When layered alpha-lithium aluminate is calculated with PET-MAD-S 1.6 (machine-learned potential), the cell volume per atom is 7.9 A^3/atom. Measurements on LiAlO2 (P41212) find a volume of 10.52 Å³/atom (diffraction). We ran PBE on Zr2GeSiO8 in I-4 (-1.2% uniaxial strain along [110]) and found that its unit-cell edge length c is 10.70 Å, its mass per unit volume is 5.482 g/cm^3, its mean distance to the closest neighbouring atom is 1.795 Å, its minimum distance from O to its nearest neighbors is 1.669 Å, its maximum first-shell O–neighbour separation r_max is 1.785 Å and its mean transverse strain ε_trans is 0.391 %. When θ-CuGa2 ((001) in-plane biaxial strain of +3%) is calculated with r2SCAN (remark: doubtful), the average Fermi velocity is 10.88 10⁵ m/s and the strain energy per atom is 10.04 meV atom⁻¹. We ran PET-OMat-S (machine-learned potential) on orthorhombic O3PdSr2 in No. 71 ((001) in-plane biaxial strain of +3.6%) and found that its lowest zone-centre optic mode frequency (negative when imaginary) is -51.65 cm-1. We ran HSE06 on rhombohedral ordered Ge2.5Si0.5N4 in No. 166 and found that its calculated band gap E_g is 3.47 eV. We ran LDA on A15 GeV3 in No. 223 and found that its density of states within about 0.2 eV of the Fermi energy is 1.510 states/eV per atom. We ran PBEsol on CrAsO4 in Cmcm (remark: not the ground state) and found that its magnetization M is 0.50 μB per atom. When beta-chromium phosphate (+3% biaxial strain parallel to (001), zero out-of-plane strain) is calculated with r2SCAN (remark: not the ground state), the magnetization M is 0.50 μB per atom. We ran PET-OMAD-S (machine-learned potential) on rhombohedral MoN2Ti in No. 166 and found that its VRH shear modulus G is 117.7 GPa, its Hill-averaged Young's modulus is 311.8 GPa, its C11 is 440.7 GPa, its C12 is 200.9 GPa, its C13 is 249.8 GPa and its C33 is 381.3 GPa. When cubic ordered BaSe0.75S0.25 in No. 221 is calculated with MACE-MPA-0 (machine-learned potential), the cell volume per atom is 36.3 A^3/atom. We ran PBE+D3(BJ) on Mg3H4O5 in P-3m1 (+2.4% uniaxial strain along [1-100]) and found that its a-axis lattice constant is 3.141 Å, its unit-cell edge length c is 11.86 Å, its mass per unit volume is 2.614 g/cm^3, its mean distance to the closest neighbouring atom is 1.344 Å, its minimum distance from O to its nearest neighbors is 0.969 Å and its maximum first-shell O–neighbour separation r_max is 2.213 Å. We ran r2SCAN on rhombohedral O6Sc2TiY in No. 155 and found that its formation enthalpy is -3.47 eV/atom.